We ran PBEsol on a neutral missing silicon atom (next to 1 Si and 3 Sn) in Sn3Si5 (#215) (32-atom supercell, Sn-rich conditions) and found that its E_form is 2.1 eV.
When H4MnO2BrCl (#8) is calculated with r2SCAN (remark: not the ground state), the total magnetic moment per atom is 0.6 Bohr magnetons per atom.
We ran LDA on a thin (100)-oriented layer of ThPd2Si2 (slab thickness of about 10 Å) and found that its vacuum work function is 4.4 eV.
We ran r²SCAN+rVV10 on a freestanding sheet of LuOBiS2 (#129) (1 layer thick) and found that its conduction band minimum below the vacuum level is 3.9 eV.
When a (11-20)-oriented surface of Ag3Ge (#187) (8.6 Å thin film) is calculated with LDA, the E_surf is 1.1 J/m2.
We ran GFN1-xTB (tight binding) on arsenic replacing germanium (site 3 of 6) in SiGe (#8) (1 out of 18) and found that its calculated energy of the lowest unoccupied state relative to the highest occupied state is 0.000 eV.
When a freestanding sheet of PbO (#129) (1 layer thick) is calculated with rVV10, the cleavage energy Ecl is 0.4 J/m2.
When HfZr (#166) is calculated with PBE (remark: without LO-TO splitting), the highest-frequency Γ mode without LO–TO splitting is 121 cm^-1.
When a neutral Mo-on-Cr antisite in WMo2CrN4 (P-3m1) (32-atom cell, from the pure elements) is calculated with SevenNet-l3i5 (machine-learned potential), the E_form is 0.7 eV.
We ran PBE on a (11-20)-oriented surface of Ti3NbAl2C2 (#156) (7.7 Å thin film) and found that its average nearest-neighbor distance is 2.237 angstrom, its slab thickness d between the centres of the outermost atoms is 6.107 angstrom and its minimum atomic pair distance r_min is 2.009 angstrom.
We ran LDA on a sheet of Sn4S3Se (Pm) (2 layers) (remark: doubtful) and found that its conduction band minimum below the vacuum level is 3.9 eV.
We ran r²SCAN+rVV10 on a (11-20)-oriented surface of ScAl3N4 (#156) (8.0 Å thin film) (remark: doubtful: it includes the strain energy of another functional's geometry) and found that its E_surf is 2.1 J/m2.
When WAsBr (#6) is calculated with rev-vdW-DF2, the mean atomic volume is 21 Å³/atom.
We ran LDA on A15 Mo3Si (#223) (remark: doubtful: it includes the strain energy of another functional's geometry) and found that its enthalpy of formation is -0.3 eV atom⁻¹. As measured, it has a formation enthalpy of -125 kJ/mol, or -0.324 eV per atom (give or take 0.016, at 298 K, by combustion calorimetry).
We ran r2SCAN on a (010)-oriented surface of HfSnO4 (#14) (7.2 Å thin film) and found that its ionization potential (IP) is 8.0 eV.
When Mg3ZnSi2O8 (#164) is calculated with PBEsol, the ⟨ε∞⟩ is 3.094, the direction-averaged n(0) is 1.759 and the optical anisotropy Δn (ne − no) is -0.031.
When a (11-20)-oriented surface of Li2CdZnP2 (#160) (8.4 Å thin film) is calculated with MACE-MPA-0 (machine-learned potential), the E_surf is 0.5 J/m2.
We ran PBEsol on a neutral Ag interstitial in Ag3In (Cmmm) (under +0.5% of biaxial strain in the (110) plane, 32-atom cell) and found that its largest host-atom relaxation distance is 1.227 angstrom.
When lithium replacing nickel (site 2 of 5) in IrPd2Ni5Si8 (#6) (doped with 10% lithium) is calculated with PBE, the electronic density of states near the Fermi level (within about 0.4 eV) is 0.320 states/eV per atom.
When the (100) surface of HfVO4 (P-421m) (9.3 Å film) is calculated with PBEsol, the total magnetic moment per atom is 0.2 Bohr magnetons per atom.
We ran PBEsol on a neutral missing niobium atom in ferroelectric LiNbO3 (relative to the pure elements, supercell of 40 atoms) and found that its E_form is 17.5 eV.
We ran PBE+D3 on Cl substituting for S (next to 2 Ga and 1 In) in a sheet of In3Ga3S2Se4 (16.7% Cl) and found that its vacuum work function is 4.1 eV.
When the (100) surface of Fe2AlB2 (Cmmm) (7.2 Å film) is calculated with PBEsol, the vacuum work function is 4.9 eV.
When Zn3CdSe4 (#215) is calculated with PBEsol, the isotropic shear modulus μ (Hill approximation) is 19.93 GPa, the VRH Young's modulus is 54.53 GPa, the second-order elastic constant C11 is 85.66 GPa, the second-order elastic constant C12 is 60.73 GPa, the second-order elastic constant C44 is 27.29 GPa and the polycrystalline Poisson's ratio ν (Hill average) is 0.368.